Simulation summary

Compound & Space group & System & Functional & Remark & Result & measured \\
\hline
indium gallium aluminum nitride InGa$_{2}$Al$_{2}$N$_{5}$ & R3m, no. 160 & uniaxially strained by +3% along [1-100], zero transverse strain & PBEsol & - & reciprocal of the direction-averaged inverse hole effective mass 0.579 mₑ; strain energy per atom 10.17 meV atom⁻¹; axial stress under uniaxial loading (tensile positive) 9.231 GPa & - \\
CsPbClBr$_{2}$ & P4/mmm, no. 123 & -3% uniaxial deformation along [100] & LDA & - & reciprocal of the direction-averaged inverse hole effective mass 0.100 mₑ; strain energy per atom 7.762 meV atom⁻¹; axial stress under uniaxial loading (tensile positive) -2.335 GPa & - \\
tetragonal SrZrO$_{3}$ & - & - & PBE & - & formation energy -3.31 eV per atom & SrZrO3 (Pnma): formation enthalpy = -1767.3 kJ/mol (298 K) \\
SnPt2S6 & P-3m1 & +1% biaxial strain in the (0001) plane & PBE+D3(BJ) & - & strain component in the direction normal to (0001) -1.502 % & - \\
ordered Si$_{0.5}$Ge$_{0.5}$ & C2/c, no. 15 & under 2 GPa & PBEsol & doubtful & electron band mass 0.26 mₑ & - \\
ZrSiO$_{4}$ & F-43m, no. 216 & - & PBE & - & average volume per atom 23.7 Å³ per atom & ZrSiO4 (I41/amd): volume = 10.93 Å³/atom (diffraction) \\
rutile SnO$_{2}$ & P4$_{2}$/mnm, no. 136 & [001], [100] shear strain component = +3.6% & LDA & - & strain energy per atom 4.513 meV atom⁻¹; σ$_{shear}$ 3.369 GPa & - \\
lead hafnium zirconium oxide Pb$_{2}$HfZrO$_{6}$ & I4mm, no. 107 & (110)-plane biaxial strain: +2% & PET-OMat-S (machine-learned potential) & - & strain energy per atom 7.703 meV atom⁻¹; average in-plane stress (σ$_{xx}$ + σ$_{yy}$)/2 (tensile > 0) 3.925 GPa & - \\